First-principles data

Within DFT-PBEsol, ZnSnPAs [I212121] (-2% biaxial strain in the (001) plane) is found to have a computed VBM–CBM gap of 0.21 eV.
Co₃NiSi₈ [Cmmm] (+4.5% strain along [100], no Poisson relaxation) was studied in revPBE, where its density of states N(E) averaged over approximately EF ± 0.4 eV equals 0.301 states/eV per atom.
A two-dimensional structure of BP was studied in PET-OMat-S+D3(BJ) (machine-learned potential), where its minimum optical phonon frequency ω_min at the Γ point (imaginary modes negative) equals 293.2 cm⁻¹.
Within PET-OMat-S (machine-learned potential), V₂NP [R3̄m] is found to have a formation energy per atom of -0.84 eV/atom.
Pd2Ni2SiGe3 [Pm] (-2% biaxial strain in the (001) plane) was studied in DFT-PBE, where its density of states N(E) averaged over approximately EF ± 0.2 eV equals 0.348 states/eV per atom, its strain energy Es equals 7.348 meV atom⁻¹ and its average in-plane stress (σxx + σyy)/2 (tensile > 0) equals -3.791 GPa.
YHF [F4̄3m] (lattice parameters set to ScHF values) was studied in DFT-PBE, where its computed VBM–CBM gap equals 0.00 eV.
Sn₃S₅Se [P3m1] (ε_[112̄0] = +1%, uniaxial) was studied in PBE+D3(BJ), where its computed minimum vertical band gap equals 1.156 eV.
Within DFT-r2SCAN, MgCo6Ga6 [P6/mmm] is found to have a computed VBM–CBM gap of 0.00 eV.
Within DFT-PBEsol, Fe₃CoPt₃Ni₅ [Pmmm] is found to have an average volume per atom of 11.9 Å³/atom.
ZrNi₄Zn [F4̄3m] (+0.8% biaxial strain parallel to (110)) was studied in PET-OMat-S (machine-learned potential), where its average volume per atom equals 13.0 Å³/atom.
Within DFT (LDA), Fe₂Ni₄GeSi [P4/mmm] ((001) in-plane biaxial strain of +2%, no out-of-plane cell relaxation) is found to have a density of states N(E) averaged over approximately EF ± 0.2 eV of 1.251 states/eV per atom, a spin polarisation of the electronic states near the Fermi level of -57.54 %, a max. atomic spin moment ms of 2.234 μB, a strain energy Es of 11.96 meV atom⁻¹ and an average in-plane stress (σxx + σyy)/2 (tensile > 0) of 8.290 GPa.
Y₃InN₄ [R3̄m] was studied in WC, where its average volume per atom equals 14.0 Å³/atom.
In the lab, SrRuO3 (Pnma) shows a band gap of 0 eV (a metal, no gap). Within DFT-HSE06, SrRuO3 [Imma] is found to have a computed VBM–CBM gap of 0.00 eV.
A two-dimensional structure of SnO₂ (uniaxial strain of -1% in the sheet plane, transverse to the shortest primitive vector) was studied in DFT-PBEsol, where its strain energy Es equals 1.268 meV atom⁻¹ and its 2D uniaxial stress σ (positive in tension) equals -1.276 N/m.
Within DFT-PBEsol, low-temperature 4H-SrMnO₃ (remark: not the ground state) is found to have a formation energy per atom of -2.39 eV/atom.
Mn2PI [R-3m] (on the lattice of Mn2PBr) was studied in DFT-PBEsol, where its average distance from each atom to its closest neighbor equals 2.419 Å and its ⟨d⟩ from the I site to its 6 NNs equals 2.920 Å.
Within PBE+D3(BJ), W₂O₃S₃ [Cmm2] (ε_[010] = +1%, uniaxial) is found to have a unit-cell edge length b of 9.173 Å, a mass density of 4.806 g/cm3, an average distance from each atom to its closest neighbor of 1.988 Å and a d_max from W to its first coordination shell of 2.360 Å.
Within RPBE, CrMoN₂ [P3̄m1] (-2.25% biaxial strain parallel to (112̄0)) (remark: doubtful) is found to have a density of states N(E) averaged over approximately EF ± 0.2 eV of 0.672 states/eV per atom and an average vF of 4.302 10⁵ m/s.
Within DFT-PBEsol, ScSi₂TaO₈ [I4̄m2] is found to have a computed VBM–CBM gap of 3.65 eV.
InGa₃O₆ [R3] was studied in DFT-PBE, where its formation energy per atom equals -1.71 eV/atom.
Within GFN1-xTB (tight binding), Ti₂AlS₄ [Fd3̄m] (9 GPa) is found to have a density of states N(E) averaged over approximately EF ± 0.4 eV of 1.737 states/eV per atom.
InGaPAs [Pm] (-3% biaxial strain in the (100) plane) was studied in DFT-PBEsol, where its d_max from In to its first coordination shell equals 2.568 Å and its out-of-plane strain normal to (100) equals 1.754 %.
Al₃As₂Sb [P3m1] was studied in DFT-r2SCAN, where its formation energy per atom equals -0.47 eV/atom.
Within MACE-MPA-0 (machine-learned potential), CoCuAl₂ [P4mm] is found to have an average volume per atom of 12.8 Å³/atom.
orthorhombic NaOH (6 GPa) was studied in DFT-PBE, where its d_max from O to its first coordination shell equals 0.973 Å and its volume change equals -18.53 %.
Within DFT (LDA), half-Heusler LiZnP (lattice parameters set to LiZnAs values) is found to have an average distance from each atom to its closest neighbor of 2.516 Å and a ⟨d⟩ from the P site to its 8 NNs of 2.516 Å.
Within PET-OMAD-S (machine-learned potential), cubic perovskite CaMoO3 [Pm-3m] (at 3 GPa) (remark: without LO-TO splitting) is found to have a top zone-centre optical mode of 711 cm⁻¹.
Within DFT-r2SCAN, HfTaTi₂O₈ [Pmmm] (-1% biaxial strain parallel to (001)) is found to have a magnetic moment per atom of 0.07 Bohr magnetons per atom.
Experiment gives RhAl (Pm-3m) at ambient pressure a melting point of 2333 K (phase-diagram study by thermal analysis). B2 RhAl [Pm3̄m] (3 GPa) was studied in DFT-r2SCAN, where its density of states N(E) averaged over approximately EF ± 0.2 eV equals 0.234 states/eV per atom, its average vF equals 6.246 10⁵ m/s and its m.p. equals 2830 K.
ScIn₃O₆ [R3] was studied in r2SCAN+rVV10 (remark: doubtful), where its reciprocal of the direction-averaged inverse hole effective mass equals 1.994 mₑ.
InAl3O6 [C2/m] was studied in DFT-PBEsol, where its mass density equals 4.503 g/cm3, its average distance from each atom to its closest neighbor equals 1.835 Å, its unit-cell edge length b equals 3.187 Å and its average distance from the Al site to its first coordination shell equals 1.879 Å.
In the lab, Pt (Fm-3m) shows a volume of 15.09 Å³/atom (diffraction). Pt [Fm3̄m] was studied in WC, where its average volume per atom equals 15.1 Å³/atom.